Calculated properties

RuGa2 (No. 70) / HSE06 hybrid DFT / theoretical electronic band gap 0.6 eV; vs measured: band gap = 0.42 eV
CsTl4Cl5 (Cmmm) / DFT (PBE) / theoretical electronic band gap 2.7 eV
Cu2CdZrTe4 (No. 111) / HSEsol / theoretical electronic band gap 2.1 eV
Ba3Si2B6O16 (No. 2) / DD-r2SCANH with spin-orbit coupling / theoretical electronic band gap 9.3 eV
Fe6CoGa (No. 123) / r2SCAN meta-GGA / theoretical electronic band gap 0.0 eV
AgCoP2Se6 (No. 13) / GW (G₀W₀@r2SCAN) / theoretical electronic band gap 1.6 eV
MgIn2Se4 (P21/m) / r2SCAN+rVV10 / theoretical electronic band gap 1.4 eV
RbIF6 (No. 166) / DFT (PBE) / theoretical electronic band gap 4.0 eV
In4P2S3 (No. 44) / HSE06 hybrid DFT / theoretical electronic band gap 1.7 eV
AgAlS2 (Pmc21) / HSE06 hybrid DFT / theoretical electronic band gap 2.8 eV; vs measured: AgAlS2 (I-42d): band gap = 3.13 eV (single crystal, room-temperature gap)
MgCrF3 (No. 221) / r2SCAN meta-GGA / theoretical electronic band gap 0.0 eV
Ba2SrCaO4 (No. 164) / HSEsol / theoretical electronic band gap 4.2 eV
Ba2CaLu2O6 (No. 139) / r2SCAN meta-GGA / theoretical electronic band gap 3.1 eV
HfFe5 (No. 186) / r2SCAN meta-GGA / theoretical electronic band gap 0.0 eV
TlBaLuF6 (No. 174) / HSE06 hybrid DFT / theoretical electronic band gap 4.6 eV
SiH3Br (P21/c) / HSE06 hybrid DFT / theoretical electronic band gap 6.0 eV
CsGeBr2Cl (P3m1) / r2SCAN+rVV10 / theoretical electronic band gap 1.5 eV
tetragonal perovskite KNbO3 / HSE06 hybrid DFT / theoretical electronic band gap 2.9 eV
K2LiAlN2 (Ibam) / HSE06 hybrid DFT / theoretical electronic band gap 2.7 eV
Cs3(OH)3·2H2O (No. 44) / HSE06 hybrid DFT / theoretical electronic band gap 5.5 eV
LiThNF2 (No. 141) / HSE06 hybrid DFT / theoretical electronic band gap 3.9 eV
ErRh2Si (Cmcm) / DFT (PBE) (remark: 4f levels left out) / theoretical electronic band gap 0.0 eV
K2NaSe2Br (No. 194) / HSE06 hybrid DFT / theoretical electronic band gap 2.2 eV
KTlHgF6 (No. 174) / HSE06 hybrid DFT / theoretical electronic band gap 3.5 eV
NaLi4Cl5 (No. 12) / HSE06 hybrid DFT / theoretical electronic band gap 7.4 eV
SrHfSiO5 (C2/c) / DD-r2SCANH with spin-orbit coupling / theoretical electronic band gap 8.1 eV
KAuTe2 (No. 47) / r2SCAN meta-GGA / theoretical electronic band gap 0.0 eV
BaSrHg2O4 (No. 166) / HSE06 hybrid DFT / theoretical electronic band gap 4.0 eV
Mn4NiSb5 (No. 187) / r2SCAN meta-GGA / theoretical electronic band gap 0.0 eV
LiCu2VO4 (No. 31) / r2SCAN meta-GGA / theoretical electronic band gap 1.3 eV
LiHfPtZn (No. 216) / r2SCAN meta-GGA / theoretical electronic band gap 0.0 eV
ThMnCoGa2 (Imm2) / r2SCAN meta-GGA / theoretical electronic band gap 0.0 eV